{"compound": "Ag2ClI", "space_group": "P3m1", "method": "PET-OMAD-S (machine-learned potential)", "remark": "without LO-TO splitting", "top optical phonon [cm-1]": 187}
{"compound": "C6H8Ga2O4", "space_group": "P-1", "method": "rVV10", "remark": "without LO-TO splitting", "top optical phonon [cm-1]": 3337}
{"compound": "LaSeO", "space_group": "Cmce", "method": "MACE-MPA-0 (machine-learned potential)", "remark": "without LO-TO splitting", "top optical phonon [cm-1]": 435}
{"compound": "RhSi4O10", "space_group": "P4/ncc", "method": "BEEF-vdW", "remark": "without LO-TO splitting", "top optical phonon [cm-1]": 1226}
{"compound": "Pd8Ga2Bi intermetallic", "space_group": "C2/m", "method": "SevenNet-0 (machine-learned potential)", "remark": "without LO-TO splitting", "top optical phonon [cm-1]": 205}
{"compound": "PdS", "space_group": "P63/mmc", "method": "DFT (LDA)", "remark": "without LO-TO splitting", "top optical phonon [cm-1]": 243, "experiment": "PdS (tetragonal PdS, P42/m): highest zone-centre phonon = 400.1 cm⁻¹ (ceramic, 10 K, Raman scattering)"}
{"compound": "TiCo2Al5", "space_group": "I4/mmm", "method": "DFT-PBEsol", "remark": "without LO-TO splitting", "top optical phonon [cm-1]": 391}
{"compound": "TaNb2VN4", "space_group": "Pmm2", "system": "+2% biaxial strain in the (001) plane", "method": "DFT-PBEsol", "remark": "without LO-TO splitting", "top optical phonon [cm-1]": 631}
{"compound": "AsGa3N4", "space_group": "Pmm2", "method": "DFT-PBEsol", "remark": "without LO-TO splitting", "top optical phonon [cm-1]": 644}
{"compound": "Sc2Pd2Ge3", "space_group": "Cmcm", "method": "PET-OMat-S (machine-learned potential)", "remark": "without LO-TO splitting", "top optical phonon [cm-1]": 282}
{"compound": "WMoS6", "space_group": "P3m1", "method": "PET-OMAD-S (machine-learned potential)", "remark": "without LO-TO splitting", "top optical phonon [cm-1]": 509}
{"compound": "Mg2HfZrN4 (magnesium hafnium zirconium nitride)", "space_group": "P2/m", "method": "PET-OMAD-S+D3(BJ) (machine-learned potential)", "remark": "without LO-TO splitting", "top optical phonon [cm-1]": 666}
{"compound": "Ti2Pt3 intermetallic", "space_group": "Immm", "method": "PET-MAD-S 1.6 (machine-learned potential)", "remark": "without LO-TO splitting", "top optical phonon [cm-1]": 273}
{"compound": "Hg2Zn3Se3Te2", "space_group": "R3m", "method": "SevenNet-0 (machine-learned potential)", "remark": "without LO-TO splitting", "top optical phonon [cm-1]": 191}
{"compound": "Ba2Cu2BiSb (barium copper bismuth antimonide)", "space_group": "P-4m2", "method": "SevenNet-0 (machine-learned potential)", "remark": "without LO-TO splitting", "top optical phonon [cm-1]": 112}
{"compound": "ZrCoPtAl intermetallic", "space_group": "F-43m", "method": "MACE-MPA-0 (machine-learned potential)", "remark": "without LO-TO splitting", "top optical phonon [cm-1]": 257}
{"compound": "GaAlPAs", "space_group": "Pmm2", "system": "+1.5% biaxial strain parallel to (100)", "method": "DFT-PBEsol", "remark": "without LO-TO splitting", "top optical phonon [cm-1]": 404}
{"compound": "CsCN", "space_group": "Pmmn", "method": "DFT (LDA)", "remark": "without LO-TO splitting", "top optical phonon [cm-1]": 2116}
{"compound": "AgAu4SbSn2", "space_group": "Pmm2", "method": "PET-MAD-S 1.6 (machine-learned potential)", "remark": "doubtful: it relaxed to a cell whose proportions differ from the given one's by over 8%; without LO-TO splitting", "top optical phonon [cm-1]": 145}
{"compound": "Cu3NO3Se", "space_group": "R3c", "method": "DFT-r2SCAN", "remark": "without LO-TO splitting", "top optical phonon [cm-1]": 770}
{"compound": "Sn3Zn4SeTe6", "space_group": "C2/m", "method": "PET-OMat-S (machine-learned potential)", "remark": "without LO-TO splitting", "top optical phonon [cm-1]": 158}
{"compound": "BaCoO2 (barium cobalt oxide)", "space_group": "P4/nmm", "method": "rigid-ion Morse (force field)", "remark": "not the ground state; without LO-TO splitting", "top optical phonon [cm-1]": 598}
{"compound": "TaCoRuAl5 intermetallic", "space_group": "Pmm2", "method": "MACE-MPA-0 (machine-learned potential)", "remark": "doubtful: it relaxed to a cell whose proportions differ from the given one's by over 8%; without LO-TO splitting", "top optical phonon [cm-1]": 370}
{"compound": "SrAuTeF", "space_group": "P4/nmm", "method": "DFT-r2SCAN", "remark": "without LO-TO splitting", "top optical phonon [cm-1]": 254}